With DFT-HSE06, we obtain for substitutional Se on the I site (SeI) (next to 2 Ca and 1 Sr) in a sheet of Sr<sub>2</sub>CaI<sub>6</sub> (substitution level 1/18) an ionization energy of 7.03 eV.

With DFT-r2SCAN, we obtain for a two-dimensional crystal of In<sub>2</sub>Ga<sub>2</sub>SSe<sub>3</sub> [Pm, monoclinic] (1-layer-thick film) (remark: doubtful) an ionization energy of 6.27 eV.

Calculations on the (11-20) face of LiAgC<sub>2</sub> [P-6m2, hexagonal] (7.5 Å thick film) with HISS yield an ionization energy of 7.73 eV.

Calculations on a two-dimensional crystal of Bi<sub>2</sub>Sb<sub>2</sub>S<sub>3</sub>Se<sub>3</sub> [Pmc2<sub>1</sub>, orthorhombic] (1-layer-thick film) with rVV10 (remark: doubtful) yield an ionization energy of 5.79 eV.

Calculations on the (11-20) face of Ge<sub>5</sub>Si<sub>4</sub>C [R3m, rhombohedral] (7.6 Å thick film) with DFT (LDA) yield an ionization energy of 4.76 eV.

Calculations on the (100) face of KAuBr<sub>3</sub> [C2/m, monoclinic] (16.2 Å thick film) with optB88-vdW yield an ionization energy of 5.75 eV.

With r2SCAN+D3(BJ), we obtain for a two-dimensional crystal of Sn<sub>2</sub>S<sub>3</sub>Se [Cm, monoclinic] (thickness of 2 layers) (remark: doubtful) an ionization energy of 6.76 eV.

With r2SCAN+D3(BJ), we obtain for a sheet of MgSnAt4 [C2/m] (1 layer) an ionization energy of 5.39 eV.

With DFT-HSE06, we obtain for the (001) face of monoclinic CsSnCl<sub>3</sub> (7.7 Å thick film) an ionization energy of 6.21 eV. Measurements on CsSnCl3 (Pm-3m) find an ionisation energy of 6.44 eV (film, UPS aligned with DFT DOS).

With DFT-r2SCAN, we obtain for substitutional Se on the Br site (SeBr) (next to 2 Lu) in a sheet of LuScS<sub>2</sub>Br<sub>2</sub> (substitution level 1/12) an ionization energy of 6.90 eV.

Calculations on the (100) face of IrF<sub>4</sub> [Fdd2, orthorhombic] (11.7 Å thick film) with DFT-PBEsol yield an ionization energy of 7.27 eV.

With r2SCAN+rVV10, we obtain for a neutral O vacancy defect (VO) in a sheet of CaO<sub>4</sub>Cl<sub>2</sub> (28 atoms per supercell) (remark: doubtful) an ionization energy of 4.88 eV.